Simulation summary

| formula | space group | system | theory | remark | result | lab value |
|---|---|---|---|---|---|---|
| Mg3Ga2O6 (magnesium gallium oxide) | No. 160 | - | MACE-MPA-0 (machine-learned potential) | - | shear modulus (Hill average) 45.58 GPa; Young's modulus (Hill average) 123.6 GPa; elastic constant C11 205.8 GPa; elastic constant C12 137.8 GPa; elastic constant C13 89.69 GPa; elastic constant C33 242.9 GPa | - |
| Mg2La2Ag2SiGe3 | C2 | - | SevenNet-0 (machine-learned potential) | - | transverse speed of sound in a polycrystal 1.922 km/s; elastic Debye temperature 231.8 K | - |
| TaP2 | P-1 | - | r²SCAN | - | volume 15.9 Å³ per atom | - |
| intermetallic Ir6Zn3ZrAl2 | No. 71 | - | r²SCAN | - | lattice constant a 4.319 Å; lattice constant b 6.111 Å; lattice constant c 12.89 Å; density 14.60 g/cm³; mean distance to the nearest neighbour 2.599 Å; shortest distance from Zr to its first shell of neighbours 2.711 Å | - |
| Rb2CdF6 | Fm-3m | - | PET-MAD-S 1.6 (machine-learned potential) | - | volume 17.9 Å³ per atom | - |
| ε-TaN | No. 189 | - | r²SCAN | - | volume 11.4 Å³ per atom | volume 11.34 Å³/atom (diffraction) |
| As2 Mg1 O6 | No. 12 | - | HSE | - | lowest optical phonon at the zone centre (negative if imaginary) 41.71 cm⁻¹ | - |
| LuNbO4 (lutetium niobium oxide) | No. 15 | constrained to the BiNbO4 lattice | r²SCAN | - | mean distance to the nearest neighbour 1.972 Å; mean distance from the Lu site to its 8 nearest neighbours 2.418 Å | - |
| CsBrCl2 | R-3m | - | HISS | - | calculated band gap 4.31 eV | - |
| intermetallic BaLa | No. 164 | - | PET-OMat-S (machine-learned potential) | - | volume 47.7 Å³ per atom | - |
| ordered Ga0.625Al0.375P0.625As0.375 | No. 156 | - | GGA-PBEsol | - | lowest optical phonon at the zone centre (negative if imaginary) 33.18 cm⁻¹; mean lattice thermal conductivity at 300 K 31.89 W/(m K); lattice thermal conductivity across the c axis at 300 K 37.70 W/(m K); mean lattice thermal conductivity at 300 K with a single isotope of each element 32.57 W/(m K) | - |
| As1 La1 Mo1 N1 | No. 129 | - | HSE | - | formation energy -0.73 eV per atom | - |
| Mo2Si3C5 | R3m | -1.5% uniaxial strain along [0001] | GGA-PBEsol | - | lowest optical phonon at the zone centre (negative if imaginary) 69.90 cm⁻¹ | - |
| intermetallic SrRu3Ga2 | No. 191 | - | HSE | doubtful | volume 17.9 Å³ per atom | - |
| Cl4 O1 Ru4 S3 | No. 156 | - | LDA | - | density of states within about 0.4 eV of the Fermi level 0.886 states/eV per atom; largest spin moment on one atom 0.000 μB | - |
| GaNbO4 (gallium niobium oxide) | No. 12 | biaxial ε_∥ = +4.5%, (010) plane | DD-r²SCANH+SOC | - | calculated smallest direct gap 6.627 eV | - |